We ran MACE-MPA-0 (machine-learned potential) on ordered Ta$_{0.75}$Nb$_{0.25}$NO (space group Cm) and found that its shear modulus (Hill average) is 63.97 GPa, its Young's modulus (Hill average) is 173.3 GPa, its highest zone-centre vibration of the computed cell is 904.1 cm⁻¹, its energy of mixing from TaNO and NbNO in the C2/m structure is -3.818 meV/atom, its Poisson's ratio (Hill average) is 0.355 and its longitudinal speed of sound in a polycrystal is 6.153 km/s.

When MnFeCo6Ni6 (space group P-6) is calculated with MEAM (force field), the shear modulus (Hill average) is 85.19 GPa, the Young's modulus (Hill average) is 222.8 GPa, the highest zone-centre vibration of the computed cell is 295.7 cm⁻¹, the energy of mixing from FeCo3Ni3 and MnCo3Ni3 in the P63/m structure is -0.032 meV/atom, the Poisson's ratio (Hill average) is 0.308 and the longitudinal speed of sound in a polycrystal is 5.949 km/s.

When Tl$_{6}$AsPO$_{8}$ (space group P3) is calculated with MACE-MPA-0 (machine-learned potential), the shear modulus (Hill average) is 5.31 GPa, the Young's modulus (Hill average) is 13.08 GPa, the highest zone-centre vibration of the computed cell is 922.2 cm⁻¹, the energy of mixing from Tl3PO4 and Tl3AsO4 in the P63 structure is 0.584 meV/atom, the Poisson's ratio (Hill average) is 0.231 and the longitudinal speed of sound in a polycrystal is 1.533 km/s.

When Sn4BiTe5 (space group I4/m) is calculated with PET-MAD-S 1.6 (machine-learned potential), the shear modulus (Hill average) is 16.70 GPa, the Young's modulus (Hill average) is 43.78 GPa, the elastic constant C11 is 88.34 GPa, the elastic constant C12 is 21.32 GPa, the elastic constant C13 is 6.65 GPa and the elastic constant C33 is 101.4 GPa.

We ran PET-OMat-S (machine-learned potential) on HfSiSe$_{4}$ (space group I4$_{1}$/a) and found that its shear modulus (Hill average) is 26.29 GPa, its Young's modulus (Hill average) is 70.94 GPa, its elastic constant C11 is 144.6 GPa, its elastic constant C12 is 57.15 GPa, its elastic constant C13 is 51.53 GPa and its elastic constant C33 is 104.9 GPa.

We ran PET-OMat-S (machine-learned potential) on Sc$_{2}$Pd$_{2}$Ge (space group C2/c) and found that its shear modulus (Hill average) is 39.26 GPa, its Young's modulus (Hill average) is 105.3 GPa, its Poisson's ratio (Hill average) is 0.341, its longitudinal speed of sound in a polycrystal is 4.841 km/s, its transverse speed of sound in a polycrystal is 2.378 km/s and its elastic Debye temperature is 303.6 K.

When Cs$_{2}$Tl$_{3}$I$_{4}$Br (space group C2/m) is calculated with PET-MAD-S 1.6+D3(BJ) (machine-learned potential), the shear modulus (Hill average) is 5.17 GPa, the Young's modulus (Hill average) is 13.64 GPa, the highest zone-centre vibration of the computed cell is 88.14 cm⁻¹, the energy of mixing from Cs2Tl3I5 and Cs2Tl3Br5 in the C2/m structure is -2.851 meV/atom, the Poisson's ratio (Hill average) is 0.319 and the longitudinal speed of sound in a polycrystal is 1.920 km/s.

We ran PET-MAD-S 1.6 (machine-learned potential) on Hf$_{4}$NbMoC$_{6}$ (space group Amm2) and found that its shear modulus (Hill average) is 134.6 GPa, its Young's modulus (Hill average) is 341.1 GPa, its highest zone-centre vibration of the computed cell is 690.6 cm⁻¹, its Poisson's ratio (Hill average) is 0.267, its longitudinal speed of sound in a polycrystal is 6.100 km/s and its transverse speed of sound in a polycrystal is 3.439 km/s.

We ran PET-OMAD-S (machine-learned potential) on Cd4ZnTe5 (space group I-4) and found that its shear modulus (Hill average) is 15.71 GPa, its Young's modulus (Hill average) is 41.84 GPa, its elastic constant C11 is 58.64 GPa, its elastic constant C12 is 30.87 GPa, its elastic constant C13 is 35.04 GPa and its elastic constant C33 is 54.19 GPa.

We ran SevenNet-0+D3(BJ) (machine-learned potential) on ordered Sr$_{2}$Si$_{0.25}$Ge$_{0.75}$O$_{4}$ (space group P1) and found that its shear modulus (Hill average) is 40.80 GPa, its Young's modulus (Hill average) is 105.2 GPa, its highest zone-centre vibration of the computed cell is 898.4 cm⁻¹, its energy of mixing from Sr2SiO4 and Sr2GeO4 in the P21/c structure is 2.971 meV/atom, its Poisson's ratio (Hill average) is 0.289 and its longitudinal speed of sound in a polycrystal is 5.347 km/s.

When iron digermanide (space group P4$_{2}$/mnm) is calculated with r²SCAN, the shear modulus (Hill average) is 70.34 GPa, the Young's modulus (Hill average) is 178.3 GPa, the elastic constant C11 is 183.9 GPa, the elastic constant C12 is 151.3 GPa, the elastic constant C13 is 60.15 GPa and the elastic constant C33 is 241.8 GPa.

We ran r²SCAN on Rb$_{4}$Cd$_{2}$PbSn (space group Amm2) and found that its shear modulus (Hill average) is 6.88 GPa, its Young's modulus (Hill average) is 17.61 GPa, its highest zone-centre vibration of the computed cell is 177.3 cm⁻¹, its Poisson's ratio (Hill average) is 0.280, its longitudinal speed of sound in a polycrystal is 2.266 km/s and its transverse speed of sound in a polycrystal is 1.253 km/s.

We ran rVV10 on NbSe$_{2}$IBr (space group P$\bar{1}$) and found that its shear modulus (Hill average) is 13.29 GPa, its Young's modulus (Hill average) is 34.17 GPa and its Poisson's ratio (Hill average) is 0.286.

When AgCuAl2Se4 (space group I-42m) is calculated with PET-OMat-S (machine-learned potential), the shear modulus (Hill average) is 21.74 GPa, the Young's modulus (Hill average) is 58.04 GPa, the elastic constant C11 is 76.72 GPa, the elastic constant C12 is 51.68 GPa, the elastic constant C13 is 48.12 GPa and the elastic constant C33 is 78.86 GPa.

When Cd2HgSSe2 (space group Cmc21) is calculated with PET-MAD-S 1.6 (machine-learned potential), the shear modulus (Hill average) is 14.40 GPa, the Young's modulus (Hill average) is 39.44 GPa, the Poisson's ratio (Hill average) is 0.370, the longitudinal speed of sound in a polycrystal is 3.381 km/s, the transverse speed of sound in a polycrystal is 1.536 km/s and the elastic Debye temperature is 170.0 K.

When ordered Cs$_{0.5}$Rb$_{1.5}$CdPb (space group Pm) is calculated with PET-OMat-S (machine-learned potential), the shear modulus (Hill average) is 4.76 GPa, the Young's modulus (Hill average) is 12.22 GPa, the highest zone-centre vibration of the computed cell is 145.6 cm⁻¹, the energy of mixing from Cs2CdPb and Rb2CdPb in the Cmcm structure is 2.018 meV/atom, the Poisson's ratio (Hill average) is 0.285 and the longitudinal speed of sound in a polycrystal is 1.856 km/s.

In the lab, Nb2O5 (P2/m) shows a shear modulus of 58.5 GPa (polycrystal, 295 K, sonic resonance). In the lab, Nb2O5 (phase not stated) shows a Young's modulus of 150 GPa (ceramic, 293 K, hot pressed, approximate value). When niobium(V) oxide (space group C2/m) is calculated with AM05 (remark: doubtful: a label or description may not fit the structure that was computed), the shear modulus (Hill average) is 26.33 GPa and the Young's modulus (Hill average) is 70.13 GPa.

When Al$_{2}$Si$_{2}$O$_{7}$ (space group P2$_{1}$/c) is calculated with rigid-ion Morse (force field), the shear modulus (Hill average) is 85.48 GPa, the Young's modulus (Hill average) is 215.8 GPa, the Poisson's ratio (Hill average) is 0.263, the longitudinal speed of sound in a polycrystal is 8.976 km/s, the transverse speed of sound in a polycrystal is 5.093 km/s and the elastic Debye temperature is 778.0 K.

When Ag$_{3}$LaGa$_{2}$O$_{6}$ (space group C2/m) is calculated with PBEsol, the shear modulus (Hill average) is 37.95 GPa, the Young's modulus (Hill average) is 103.3 GPa, the highest zone-centre vibration of the computed cell is 640.9 cm⁻¹, the Poisson's ratio (Hill average) is 0.361, the longitudinal speed of sound in a polycrystal is 4.992 km/s and the transverse speed of sound in a polycrystal is 2.328 km/s.

When In$_{4}$Ga$_{3}$As$_{4}$Sb$_{3}$ (space group R3m) is calculated with PBEsol, the shear modulus (Hill average) is 26.96 GPa, the Young's modulus (Hill average) is 69.00 GPa, the elastic constant C11 is 91.65 GPa, the elastic constant C12 is 32.54 GPa and the elastic constant C13 is 29.18 GPa.

In the lab, La2CoPtO6 (P21/c) shows an ordered moment of 2.8 μB (monoclinic double perovskite, for Co, 12 K, neutron powder diffraction). When La$_{2}$CoPtO$_{6}$ (space group P2$_{1}$/c) is calculated with PBEsol, the shear modulus (Hill average) is 42.89 GPa, the Young's modulus (Hill average) is 119.1 GPa, the largest spin moment on one atom is 2.356 μB, the Poisson's ratio (Hill average) is 0.388, the longitudinal speed of sound in a polycrystal is 5.253 km/s and the transverse speed of sound in a polycrystal is 2.247 km/s.

When ordered Ba$_{0.5}$Ca$_{0.5}$AgAs (space group P$\bar{3}$m1) is calculated with PBEsol+D3(BJ), the shear modulus (Hill average) is 39.10 GPa, the Young's modulus (Hill average) is 97.51 GPa, the elastic constant C11 is 150.2 GPa, the elastic constant C12 is 52.74 GPa and the elastic constant C13 is 37.38 GPa.

We ran MEAM (force field) on Mn$_{3}$Co$_{5}$ (space group Pmm2) and found that its shear modulus (Hill average) is 60.35 GPa, its Young's modulus (Hill average) is 162.3 GPa, its highest zone-centre vibration of the computed cell is 256.9 cm⁻¹, its Poisson's ratio (Hill average) is 0.345, its longitudinal speed of sound in a polycrystal is 5.528 km/s and its transverse speed of sound in a polycrystal is 2.689 km/s.

We ran PET-OMat-S (machine-learned potential) on Ti$_{2}$CoGa$_{3}$ (space group P6$_{3}$/mmc) and found that its shear modulus (Hill average) is 84.03 GPa, its Young's modulus (Hill average) is 207.9 GPa, its elastic constant C11 is 220.6 GPa, its elastic constant C12 is 72.58 GPa, its elastic constant C13 is 87.31 GPa and its elastic constant C33 is 255.2 GPa.